DFT results

According to DFT-LDA, Ba2InSbSe5 (space group Cmc2_1, #36) (+3% (001) biaxial strain, out-of-plane dimension fixed) has a mh* (harmonic average over directions) of 0.608 mₑ and a direction-averaged in-plane stress σip (positive for tension) of 2.652 GPa.
At the GGA-PBE level, YGa3N4 (space group Pm-3m, #221) shows a longitudinal sound speed in the polycrystalline material of 6.822 km/s, a shear sound speed (polycrystalline) of 3.943 km/s and a Debye temperature derived from elastic moduli of 577.7 K.
At the CHGNet 0.3.0 (machine-learned potential) level, Nd2NiO4 (space group I4/mmm) (remark: not the ground state) shows a cell volume per atom of 13 Å³ per atom. As measured, it has a volume of 12.96 Å³/atom (diffraction).
At the rev-vdW-DF2 level, GaSe (space group C2/m, #12) (remark: without LO-TO splitting) shows a highest optical phonon frequency at Γ of 290 cm⁻¹. In the lab, GaSe (ε, P-6m2) shows a highest zone-centre phonon of 307.8 cm⁻¹ (298 K, A1' mode, Raman).
According to r²SCAN+rVV10, Heusler MnPd2Sb (space group Fm-3m) has a DOS within ~0.2 eV of EF of 0.334 states/eV per atom, an average Fermi velocity of 6.610 10⁵ m/s, a spin polarization P close to the Fermi level of -6.60 % and a largest single-site spin moment (m_max) of 4.182 μ_B. As measured, MnPd2Sb (Fm-3m) has an ordered moment of 4.4 μB (for Mn, magnetic and neutron diffraction study).
According to revPBE, MnCo (space group Pm-3m, #221) has a DOS within ~0.2 eV of EF of 0.856 states/eV per atom, an average Fermi velocity of 3.272 10⁵ m/s, a spin polarization P close to the Fermi level of 84.43 % and a largest single-site spin moment (m_max) of 2.823 μ_B.
According to GGA-PBEsol, In4Al2P3As3 (space group Pmm2, #25) (-3% (001) biaxial strain, out-of-plane dimension fixed) has a computed direct gap Eg,dir of 0.901 eV.
According to GGA-PBE, ScInN2 (space group R-3m, #166) (+1% isotropic strain within the (10-10) plane) has an εzz (z normal to the (10-10) plane) of -0.582 %.
At the GGA-PBE level, Li2ZrWO6 (space group R3, #146) (-1.5% isotropic strain within the (0001) plane) shows a lattice parameter a of 5.145 Å, a lattice parameter c of 14.17 Å, a density ρ of 5.905 g cm⁻³, an average nearest-neighbor distance of 1.950 Å, a d_min(Li–first shell) of 1.984 Å and a d_max from Li to its first coordination shell of 2.266 Å.
According to DFT-LDA, Sc2PCl (space group Fmmm, #69) (3 GPa) has a cell volume per atom of 18 Å³ per atom.
At the SCAN level, SnF4 (space group I4/mmm, #139) (+0.8% isotropic strain within the (001) plane) shows a mh* (harmonic average over directions) of 3.151 mₑ.
At the PBE+D3(BJ) level, WMoO4 (space group P-6m2, #187) (-2% isotropic strain within the (0001) plane) shows a lowest zone-centre optic mode frequency (negative when imaginary) of 24.28 cm⁻¹.
According to PBE+U, Ho2GdFe2Ge7 (space group Amm2, #38) has a cell volume per atom of 19 Å³ per atom.
According to GGA-PBE, Co2AgTi (space group P-6m2, #187) has an average Fermi velocity of 3.148 10⁵ m/s, a spin polarization P close to the Fermi level of -8.39 %, a largest single-site spin moment (m_max) of 0.693 μ_B, an orientationally averaged unscreened plasma frequency of 4.301 eV, a basal-plane Drude plasma energy ħω_p of 4.689 eV and a free-carrier plasma energy in the c direction of 3.395 eV.
At the GGA-PBEsol level, Tl2Ga2SeTe3 (space group Cmmm, #65) (remark: doubtful: the gap is so narrow that the bands may be crossed or inverted) shows a computed energy gap of 0.1 eV.
According to GGA-PBE, Co3Pd (space group P-6m2) (on the lattice of Co3Cu) has an average nearest-neighbor distance of 2.431 Å and an average distance from the Pd site to its 12 nearest neighbors of 2.559 Å.